An oxygen-on-nitrogen substitution (O_N) (site 8 of 8) in indium gallium nitride InGaN2 (space group Cm, #8) (1 in 16) was studied in r2SCAN meta-GGA, where its a-axis lattice constant equals 22.58 Å, its b lattice parameter equals 3.361 Å, its c-axis length equals 5.888 Å, its avg. dopant–NN distance (4 neighbors) equals 2.112 Å and its relative change in volume per atom equals 0.978 %.
A cadmium-on-cobalt substitution (Cd_Co) in L21 AlFeCo2 (1 in 16) was studied in DFT (PBEsol), where its a-axis lattice constant equals 5.678 Å, its avg. dopant–NN distance (8 neighbors) equals 2.560 Å and its relative change in volume per atom equals 2.761 %.
Within r2SCAN meta-GGA, an indium-on-boron substitution (In_B) in CuBO2 (space group I-42d, #122) (1 in 10) is found to have an a-axis lattice constant of 4.360 Å, a c-axis length of 7.187 Å, an avg. dopant–NN distance (4 neighbors) of 2.029 Å and a relative change in volume per atom of 6.502 %.
Within r2SCAN meta-GGA, a hafnium-on-titanium substitution (Hf_Ti) in Ti-In compound Ti2In5 (space group P4/mbm, #127) (1 in 8) is found to have an a-axis lattice constant of 10.07 Å, a c-axis length of 2.999 Å, an avg. dopant–NN distance (12 neighbors) of 3.050 Å and a relative change in volume per atom of 1.094 %.
Within r2SCAN meta-GGA, V2Ir9Ni (space group P4/mmm) is found to have an a-axis lattice constant of 3.800 Å and a c-axis length of 11.38 Å.
Within r2SCAN meta-GGA, a tin-on-silicon substitution (Sn_Si) (site 2 of 3) in yttrium ruthenium iridium silicide Y2RuIr3Si4 (space group P-4m2, #115) (1 in 16) is found to have an a-axis lattice constant of 4.172 Å, a c-axis length of 9.667 Å, an avg. dopant–NN distance (4 neighbors) of 2.562 Å and a relative change in volume per atom of 1.460 %.
Within HSE06 hybrid DFT, HfAsO4F (space group C2/m) is found to have an a-axis lattice constant of 8.818 Å, a b lattice parameter of 6.674 Å and a c-axis length of 6.427 Å.
Within DFT (PBEsol), CuCNS (space group P63mc) is found to have an a-axis lattice constant of 3.761 Å and a c-axis length of 10.86 Å. Experimentally, it has a = 3.85, c = 10.938 Å.
Within r2SCAN meta-GGA, Ba2ZnAl7 (space group P-4m2) is found to have an a-axis lattice constant of 4.536 Å and a c-axis length of 11.35 Å.
Within r2SCAN meta-GGA, the Ca-Zn-Al compound CaZnAl (space group C2/m, #12) is found to have an a-axis lattice constant of 9.602 Å, a b lattice parameter of 5.559 Å and a c-axis length of 5.594 Å.
the calcium lead iodide Ca2PbI6 (space group P-31m, #162) was studied in r2SCAN+D3(BJ), where its a-axis lattice constant equals 7.836 Å and its c-axis length equals 7.008 Å.
Within r2SCAN meta-GGA, MnIr7 (space group I4/mmm) is found to have an a-axis lattice constant of 5.422 Å and a c-axis length of 7.680 Å.